Crystal & Space group & measured & Theory & Remark & Computed energy gap [eV] \\
\hline
Ba16CuZn3Ga4N16 & Pmmm & - & optB86b-vdW & - & 0.0 \\
KBa11Ru4H24O3F & P4/m & - & DFT-HSE06 & - & 3.4 \\
ScSiSe3 & P-31m & - & r2SCAN+rVV10 & - & 1.4 \\
In2GeSe & I-42d & - & G0W0 with spin-orbit coupling & - & 0.2 \\
NdPt2B2C & I4/mmm & - & DFT-r2SCAN & 4f levels left out & 0.0 \\
Mg4NiGe & P4/nbm & - & DFT-PBEsol & - & 0.0 \\
AgGa3 & P4/mmm & - & r2SCAN+rVV10 & - & 0.0 \\
AgAuSiSe3 & Cc & - & DFT-HSE06 & - & 2.2 \\
ZnGa2SnP4 & I-4 & - & r2SCANh & - & 1.9 \\
Ca2AgTaO6 & P21/m & - & DFT-r2SCAN & - & 0.8 \\
TlBaLaSc2Se2S4 & Cc & - & DFT-HSE06 & - & 2.3 \\
Hf4CN3 & Pm-3m & - & DFT-r2SCAN & - & 0.0 \\
Hg2Hf7O16 & R-3 & - & DFT-HSE06 & - & 3.2 \\
Mg3Bi2 & P42/nmc & Mg3Bi2 (amorphous): optical gap 0.42 eV (film, annealed at 200 K, 40.4 at.% Bi, optical absorption) & DFT-HSE06 & without spin-orbit coupling & 0.6 \\
PbLa2S4 & I-42d & - & DFT-HSE06 & - & 2.8 \\
HfTaO3N & P21 & Ta0.5Hf0.5N0.5O1.5 (alloy, P21/c): band gap 2.27 eV (diffuse reflectance) & r2SCANh & - & 4.1 \\
WTeSe & P-3m1 & - & DFT-HSE06 & - & 0.8 \\
HfTiO4 & Pbcn & HfTiO4 (orthorhombic, Pbcn): optical gap 3.42 eV (film, annealed, indirect allowed transition, XPS Hf:Ti 0.38:0.62, optical absorption) & DFT-HSE06 & - & 4.0 \\
YSb3Se6 & P21/c & - & DFT-r2SCAN & - & 1.6 \\
NiPd3O6 & Pmc21 & - & r2SCAN+U & - & 0.0 \\
CsGaSb4 & Pnma & - & DFT-HSE06 & - & 0.9 \\
YCuTe2 & P3m1 & YCuTe2 (low-temperature trigonal, P-3m1): band gap 0.6 eV (ceramic) & DD-r2SCANH with spin-orbit coupling & - & 1.1 \\
MnIr2Se4 & C2/m & - & DFT-HSE06 & - & 1.1 \\
CrGeTaN4 & P4122 & - & DFT-HSE06 & - & 1.4 \\